First-principles data

Within r²SCAN+rVV10, orthorhombic diarsenic pentoxide (space group Pnma, #62) is found to have a mean atomic volume of 11 Å³ per atom. As measured, As2O5 (P212121) has a volume of 12.07 Å³/atom (diffraction).
monoclinic Sn12Au4Pd11IrSb4 (space group Cm, #8) was studied in r²SCAN, where its mean atomic volume equals 21 Å³ per atom.
Bi3PtGe2O11 (space group Pc) was studied in r²SCAN, where its mean atomic volume equals 12 Å³ per atom.
orthorhombic AuBa3O4 (space group Pmma, #51) was studied in r²SCAN+rVV10, where its mean atomic volume equals 19 Å³ per atom.
Within r²SCAN, cubic PdNb3 (space group Pm-3n, #223) is found to have a mean atomic volume of 17 Å³ per atom.
Within r²SCAN, tetragonal Pt4Tc (space group I4/m, #87) is found to have a mean atomic volume of 15 Å³ per atom.
orthorhombic B2ONF (space group Cmcm, #63) was studied in r²SCAN+rVV10, where its mean atomic volume equals 10 Å³ per atom.
Within r²SCAN, In8Ga6AlMoF32 (space group P-1) is found to have a mean atomic volume of 15 Å³ per atom.
Within r²SCAN, CdZn3O4 (space group Cmcm) is found to have a mean atomic volume of 13 Å³ per atom.
monoclinic Ga2Si5O13 (space group C2/c, #15) was studied in r²SCAN+rVV10, where its mean atomic volume equals 8 Å³ per atom.
Within r²SCAN, monoclinic ordered MoGa0.5Al0.5Ge (space group C2, #5) is found to have a mean atomic volume of 15 Å³ per atom.
trirutile-type manganese(II) antimonate was studied in HSE06, where its mean atomic volume equals 12 Å³ per atom. Experimentally, MnSb2O6 (P321) has a volume of 11.75 Å³/atom (diffraction).
Within r²SCAN, orthorhombic Mn2SiN3 (space group Cmc2_1, #36) is found to have a mean atomic volume of 11 Å³ per atom.
Within r²SCAN, hexagonal Be2Pd3Ac (space group P6/mmm, #191) is found to have a mean atomic volume of 16 Å³ per atom.
Within r²SCAN+rVV10, InGa6Sb29 (space group P3m1) is found to have a mean atomic volume of 30 Å³ per atom.
Within r²SCAN+rVV10, orthorhombic Ir2CsB2 (space group Fddd, #70) is found to have a mean atomic volume of 16 Å³ per atom.
La4Cu3Ge2O6 (space group P-3m1) was studied in r²SCAN, where its mean atomic volume equals 16 Å³ per atom.
Al38VN39 (space group P31m) was studied in r²SCAN, where its mean atomic volume equals 10 Å³ per atom.
LuSc2SbO7 (space group Cmcm) was studied in r²SCAN, where its mean atomic volume equals 12 Å³ per atom.
trigonal Pt13Te23 (space group P31m, #157) was studied in r²SCAN+rVV10, where its mean atomic volume equals 24 Å³ per atom.
trigonal Nb24NaC12O8 (space group P-3m1, #164) was studied in r²SCAN, where its mean atomic volume equals 14 Å³ per atom.
Within r²SCAN, tetragonal strontium dioxide (space group I4/mcm, #140) is found to have a mean atomic volume of 14 Å³ per atom. Experimentally, SrO2 (I4/mmm) has a volume of 13.76 Å³/atom (diffraction).
rhombohedral TaSc2S6 (space group R-3, #148) was studied in r²SCAN+D4, where its mean atomic volume equals 21 Å³ per atom.
monoclinic RbSr7Cu4As7O32S (space group Pm, #6) was studied in r²SCAN+U, where its mean atomic volume equals 16 Å³ per atom.